{"compound": "tetragonal Al4CuPt", "space_group": "I422", "system": "Sn on the Al site, 1 in 16", "method": "LDA", "mean density of states in a window of roughly ±0.4 eV centred on EF [states/eV per atom]": 0.351}
{"compound": "trigonal ordered GaTe0.25Se0.75", "space_group": "P3m1", "system": "S on the Se site (site 6 of 6), 1 in 18", "method": "HSE06@PBE", "calculated largest Eg near the Fermi energy [eV]": 1.107, "calculated energy separation between the highest filled and lowest empty states [eV]": 1.107}
{"compound": "hexagonal WS2 (tungsten(IV) sulfide)", "space_group": "P6_3/mmc", "system": "two-dimensional crystal, 1 layer", "method": "PBE", "E_vac − E_VBM [eV]": 5.7, "experiment": "WS2 (R3m): ionisation energy = 5.74 eV (film, 1 layer)"}
{"compound": "pyrochlore yttrium hafnate", "system": "Bi on the Hf site, 1 in 8", "method": "PBE", "total spin moment ms of the cell [μB]": 0.999, "largest local magnetic moment (spin contribution) [μB]": 0.174}
{"compound": "Li4C2PN3", "space_group": "Amm2", "method": "PBEsol", "enthalpy of formation [eV/atom]": -0.5}
{"compound": "trigonal NiFeMn", "space_group": "P3m1", "system": "neutral Fe-site vacancy, 27-atom cell", "method": "PBEsol", "average nearest-neighbor outward relaxation at the defect site [angstrom]": -0.007, "largest host-atom relaxation distance [angstrom]": 0.046}
{"compound": "(111) B32 ZnLi surface", "system": "7.0 Å film", "method": "PBEsol", "work function [eV]": 2.9}
{"compound": "monoclinic Sn3HfSe8", "space_group": "P2/m", "system": "two-dimensional crystal, 1 layer", "method": "LDA", "remark": "doubtful: it includes the strain energy of another functional's geometry", "enthalpy of formation [eV/atom]": -0.5}